LaScO3 (P-6m2) by PET-OMat-S (machine-learned potential) => volume 18.9 A^3/atom [lab value: LaScO3 (Pnma): volume = 13.31 Å³/atom (diffraction)]